DFT results

1. InGaP2 (space group Cm), +0.5% biaxial strain in the (001) plane: DFT (PBEsol) V/N 22.7 Å³ per atom
2. PtS₂ (space group P3̄m1, No. 164), uniaxially strained by -1% along [112̄0]: MACE-MPA-0+D3(BJ) (machine-learned potential) (remark: doubtful: it relaxed to a cell whose proportions differ from the given one's by over 8%; without LO-TO splitting) ω_max(Γ) 326 cm^-1 [measured: PtS2 (P-3m1): highest zone-centre phonon = 343 cm⁻¹ (film, Raman)]
3. BiTaS₄ (space group P6̄m2, No. 187): PBE+D3(BJ) DOS within ~0.2 eV of EF 0.737 states/eV per atom
4. WC (space group P6₃mc, No. 186), ε_biax = -1% in the (0001) plane: TPSS DOS within ~0.2 eV of EF 0.416 states/eV per atom
5. delta-AuSn (space group P6₃/mmc, No. 194), uniaxially strained by -1% along [11̄00]: DFT (PBE) length of lattice vector a 4.390 angstrom, unit-cell parameter c 5.664 angstrom, mass per unit volume 10.99 g/cm3, average nearest-neighbor distance 2.872 angstrom, shortest Sn–neighbor distance in the first coordination shell 2.911 angstrom, first-shell Sn bond distance (max.) 2.915 angstrom [measured: unstrained AuSn (NiAs type, P63/mmc): a = 4.32, c = 5.53 Å; unstrained AuSn (δ, NiAs type, P63/mmc): density = 11.74 g/cm³]
6. ScTaO₄ (space group Pnc2, No. 30), uniaxially strained by +0.8% along [001]: DFT-LDA theoretical Eg^dir 3.507 eV
7. CaPbHfTiO₆ (space group Pm, No. 6), external pressure of 12 GPa: HSE06 hybrid DFT (remark: doubtful: the cells may differ in a second way, such as a distortion that only some of them made, so their differences needn't come from the stated change) theoretical bandgap energy 3.46 eV
8. GeSi₂ (space group C2/c, No. 15), -3.6% biaxial (001) strain at constant perpendicular cell length: DFT (PBE) (remark: doubtful: the gap is so narrow that the bands may be inverted) hole effective mass (harmonic mean over directions) 0.226 m0
9. Ti2NbN3 (space group P-3m1), +0.75% uniaxial strain along [0001]: DFT (PBE) mean transverse normal strain -0.231 %
10. Ru₃SiGe₄ (space group P3m1, No. 156), ε_biax = -0.75% in the (0001) plane: DFT (PBEsol) DOS within ~0.2 eV of EF 0.707 states/eV per atom, strain energy 1.039 meV/atom, average in-plane normal stress (+ tensile, − compressive) -1.175 GPa
11. wurtzite MgTe: DFT (PBE) V/N 34.6 Å³ per atom [measured: volume = 32.42 Å³/atom (diffraction)]
12. LiFeBiNbO₆ (space group Pm, No. 6): CHGNet 0.3.0 (machine-learned potential) (remark: without LO-TO splitting) ω_max(Γ) 724 cm^-1
13. V₂Mo₂O₁₁ (space group R3̄m, No. 166), uniaxially strained by -1% along [0001]: PBE+D3(BJ) V/N 14.0 Å³ per atom
14. CsHgAs₃O₆ (space group R3, No. 146), ε_biax = -1% in the (0001) plane: r2SCAN meta-GGA theoretical bandgap energy 1.99 eV
15. Mg₂ZrTiO₆ (space group P4/mmm, No. 123): SevenNet-0 (machine-learned potential) formation energy -2.46 eV/atom
16. ordered NaBr₀.₂₅Cl₀.₇₅ (space group Pm3̄m, No. 221), ε_biax = +3% in the (001) plane: DFT (PBEsol) mass per unit volume 2.401 g/cm3, average nearest-neighbor distance 2.808 angstrom, shortest Br–neighbor distance in the first coordination shell 2.808 angstrom, first-shell Br bond distance (max.) 2.927 angstrom, out-of-plane strain ε⊥ for the (001) orientation -1.165 %